First-principles data

KAlSe2O8 (P-3m1), at 8 GPa
functional: PBEsol
remark: doubtful
hole mass (harmonic mean over directions): 2.504 m_e

Pd$_{2}$AuAgSn$_{4}$ (P$\bar{3}$m1, No. 164), +1.5% uniaxial strain along [0001], other dimensions held
functional: LDA
density of states within about 0.2 eV of the Fermi level: 0.373 states/eV per atom

BaSrCrNbO$_{6}$ (F$\bar{4}$3m, No. 216), spins alternating (001) planes
functional: GAM
largest spin moment on one atom: 2.883 μB
energy relative to the ferromagnetic start: -25.03 meV per Cr atom

D022 TaPd3 (I4/mmm), at 10 GPa
functional: PBEsol
volume: 14 Å³ per atom
measured: TaPd3 (I4/mmm) at ambient pressure: volume = 15.01 Å³/atom (diffraction)

Co$_{4}$Pt$_{3}$Ni$_{3}$ (P3m1, No. 156)
functional: HSE06
remark: doubtful: the cell isn't fully relaxed
density of states within about 0.2 eV of the Fermi level: 0.312 states/eV per atom
spin polarisation near the Fermi level: -16.21 %
largest spin moment on one atom: 2.315 μB

orthorhombic Cs₃KRb₂O₆ (#44), -1.2% biaxial strain in the (001) plane
functional: HSE06
lattice constant a: 6.226 Å
lattice constant b: 12.57 Å
lattice constant c: 7.355 Å
density: 4.066 g/cm³
mean distance to the nearest neighbour: 2.164 Å
shortest distance from Rb to its first shell of neighbours: 2.809 Å

orthorhombic PdSn, +1.6% uniaxial strain along [010]
functional: r2SCAN
volume: 20 Å³ per atom
measured: unstrained PdSn (Pnma): volume = 18.74 Å³/atom (diffraction)

MoNi$_{5}$ (P$\bar{6}$2m, No. 189), at 10 GPa
functional: r2SCAN
change in volume: -3.691 %

tetragonal AgCdHgBSe₄ (I4̄, No. 82)
functional: evGW0@r²SCAN
calculated band gap: 0.8 eV

Mn3CuAl4 (Pmmm), +2.4% biaxial strain in the (001) plane
functional: BLYP
density of states within about 0.2 eV of the Fermi level: 0.883 states/eV per atom
spin polarisation near the Fermi level: -42.17 %
largest spin moment on one atom: 1.868 μB

NbSnS$_{2}$Se$_{2}$ (P$\bar{3}$m1, No. 164)
functional: mBEEF
density of states within about 0.2 eV of the Fermi level: 0.377 states/eV per atom

Mg$_{5}$RhZn (P4/mmm, No. 123)
functional: TM
formation energy: -0.1 eV per atom